DFT results

formula  symmetry  case  functional  result  experiment
cubic ScAlF6  Fm-3m, #225  -  DFT-r2SCAN  formation energy from the elements -4.07 eV/atom  -
triclinic W2Mo2SeS7  P1, #1  -  PET-OMat-S+D3(BJ) (machine-learned potential)  shear modulus (VRH average) 36.02 GPa; VRH Young's modulus 89.32 GPa; max. Γ phonon freq. (computed cell) 438.7 cm^-1; energy relative to the composition-weighted average of WMoSe4 and WMoS4 in their Cm forms 0.473 meV per atom; ν_H 0.240  -
tetragonal LiAgAl2  P4/mmm, #123  constrained to the PdAgAl2 lattice  SCAN  near-Fermi-level density of states (DOS, window half-width ≈ 0.2 eV) 0.277 states/eV per atom; Fermi-surface average of v_F 9.240 10⁵ m/s  -
rhombohedral InAl3BAs5  R3m, #160  -  DFT-PBEsol  computed E_g 0.00 eV  -
orthorhombic Y2O3 (yttrium(III) oxide)  Pbcn, #60  under 15 GPa pressure  DFT-r2SCAN  volume per atom 13.0 Å³ per atom  Y2O3 (Ia-3) at ambient pressure: volume 14.81 Å³/atom (diffraction)
Fe6Ga2C  P4/mmm  -  DFT-PBEsol  formation energy from the elements -0.14 eV/atom  -
tetragonal ZrSn2Ga  I4/mmm, #139  -  DFT-PBEsol  volume per atom 21.1 Å³ per atom  -
monoclinic Ca2Mg3Pd2  C2/m, #12  +2% biaxial strain parallel to (001)  DFT-PBEsol  volume per atom 22.7 Å³ per atom  -
tetragonal Y5Ga  P4/mmm, #123  -  DFT-PBEsol  frequency of the lowest Γ-point optical mode (negative values denote imaginary frequencies) 59.40 cm^-1; phonon-limited basal-plane resistivity at 300 K 73.07 μΩ cm; phonon contribution to the c-axis resistivity at 300 K 99.75 μΩ cm; electron-phonon coupling strength λ 0.585; average distance an electron travels between collisions at 300 K 2.183 nm  -
tetragonal NaAlS2  I-42d, #122  constrained to the AgAlS2 lattice  DFT-HSE06  computed E_g (direct) 5.142 eV  -
TaCu2  P6/mmm  -  DFT-HSE06  formation energy from the elements 0.08 eV/atom  -
tetragonal Al3P2Sb  I-4m2, #119  under uniaxial strain of +1% in the [001] direction  DFT-HSE06  computed E_g (direct) 1.855 eV  -